First-principles data

hybrid DFT (HSE06) run on orthorhombic CdV2O6 (cadmium metavanadate) in Amm2 finished: volume per atom = 17.2 Å³ per atom [measured: CdV2O6 (C2/m): volume 12.01 Å³/atom (diffraction)]
TM run on TaRhNi2 in Amm2, neutral Rh vacancy, 32-atom cell finished: average DOS within approximately ±0.4 eV of the Fermi level = 0.511 states/eV per atom
optB86b-vdW run on hexagonal Y3RhGa3Sn2 in P-62m, (10-10) slab, thickness t = 18.6 Å (remark: doubtful: it includes the strain energy of another functional's geometry) finished: surface energy σ = 1.03 J/m2
DFT (r2SCAN) run on orthorhombic YPdAl in Pnma, (001) slab, thickness t = 7.7 Å finished: work function = 3.22 eV
BLYP run on monoclinic Ni7In3 in C2/m, (010) slab, thickness t = 7.6 Å finished: average DOS within approximately ±0.2 eV of the Fermi level = 1.018 states/eV per atom
hybrid DFT (HSE06) run on NaO3Cl in P213, Sr substituting for Na, 1 in 8 finished: calculated width of the largest electronic gap close to EF = 5.785 eV, calculated energy gap between occupied and unoccupied states = 0.128 eV, net magnetic moment of the simulation cell (spin only) = 1 μ_B, largest on-site spin moment = 0.073 μ_B
hybrid DFT (HSE06) run on orthorhombic AgZn2AlSe4 in Fmm2 finished: calculated electronic band gap = 2.18 eV
HSE12+SOC run on rhombohedral ordered K0.5Na0.5HgBr3 in R-3, (11-20) slab, thickness t = 7.1 Å finished: calculated electronic band gap = 4.02 eV
DFT (PBEsol) run on Pd20Te7 in R-3, Zn substituting for Pd (site 3 of 4), 1 in 20 finished: average DOS within approximately ±0.4 eV of the Fermi level = 0.425 states/eV per atom
PET-MAD-S 1.6 (machine-learned potential) run on RbCdGeAs2 in P-1, (001) surface, 12.2 Å film finished: surface energy σ = 0.56 J/m2
DFT (PBEsol) run on florenskyite (TiFeP), (001) slab, thickness t = 6.7 Å finished: surface energy σ = 2.98 J/m2
DFT (r2SCAN) run on cubic LaAgInGa in F-43m, (110) slab, thickness t = 10.0 Å finished: work function = 3.53 eV